Simulation summary

Task: estimate the GW (G0W0 from PBE) result for GaAlO3 (space group P21).
Answer: computed minimum direct band gap 5.985 eV
In experiments on GaAlO3 (alloy, R-3c), the band gap is 6.45 eV (film, XPS energy-loss onset).

Task: estimate the r²SCAN result for InCsO₂ (space group P6₃/mmc) (at 4 GPa).
Answer: computed minimum direct band gap 2.955 eV

Task: estimate the LDA result for Si₅Ge₁₁ (space group P3m1).
Answer: computed minimum direct band gap 0.255 eV

Task: estimate the optB88-vdW result for PbCs₂GeO₄ (space group C2).
Answer: computed minimum direct band gap 2.557 eV

Q: What does GGA-PBE give for Li2TaNbO6 (space group R-3) (+2% biaxial strain in the (0001) plane)?
A: The computed minimum direct band gap is 2.934 eV.

Task: estimate the GW (G0W0 from PBEsol) result for SnGe₃Se₄ (space group Pm) (+2% uniaxial strain along [100], other dimensions held).
Answer: computed minimum direct band gap 1.198 eV

Q: What does LDA give for InSc₃N₄ (space group R-3m) (-3% uniaxial strain along [0001])?
A: The computed minimum direct band gap is 1.669 eV.

Q: What does GGA-PBE give for SeS (space group P2) (at 3 GPa)?
A: The computed minimum direct band gap is 0.549 eV.